Computed values

Formula; Symmetry; System; Theory; Remark; Result; observed
monoclinic Mg1 Si1; #11; -; DFT-PBEsol; -; formation energy -0.05 eV/atom; -
CdRh2In; R-3m; on the lattice of MnRh2In; SevenNet-0 (machine-learned potential); -; highest zone-centre vibration of the computed cell 196.1 cm⁻¹; -
rhombohedral Ga1 N4 Sc1 Y2; #160; with the lattice vectors of Y₂ScInN₄; DFT-PBEsol; -; computed smallest direct gap 1.401 eV; -
Sr2Ca2Ru4SiGe3; I4mm; +2.4% biaxial strain in the (001) plane; DFT-PBEsol; -; computed band gap 0.00 eV; -
cubic copper monoiodide; #216; with the lattice vectors of CuAt; SOGGA; -; computed smallest direct gap 0.942 eV; unstrained CuI (F-43m): band gap 2.95 eV
tetragonal Ba3 Bi4 Cs4 Sr1; #121; -; DFT-r2SCAN; -; volume 54.5 Å³/atom; -
tetragonal As4 Ge2 Mg1 Zn1; #82; -; DFT-HSE06; -; formation energy -0.29 eV/atom; -
trigonal C5 Si4 V1; #156; -; DFT-r2SCAN; -; "density 3.498 g/cm³; mean distance to the nearest neighbour 1.891 Å; lattice constant a 3.086 Å; lattice constant c 12.86 Å; mean distance from the V site to its 4 nearest neighbours 1.963 Å"; -
tetragonal Ga1 Ge2 Sb1; #122; at 1.5 GPa; DFT-HSE06; -; computed band gap 0.45 eV; -
CdSnGe2As4; I-4; -; AM05; -; density of states within about 0.4 eV of the Fermi level 0.463 states/eV per atom; -
trigonal In1 S3 Si1; #162; -0.5% (0001) biaxial strain; rVV10; -; "energy relative to the unstrained cell 0.543 meV/atom; mean in-plane stress, positive in tension -0.740 GPa"; -
tetragonal Hg1 Pb1 S2; #115; -; DFT (LDA); doubtful: the cell and its end members may not have kept one structure; energy of mixing from HgS and PbS in the F-43m structure 25.95 meV/atom; -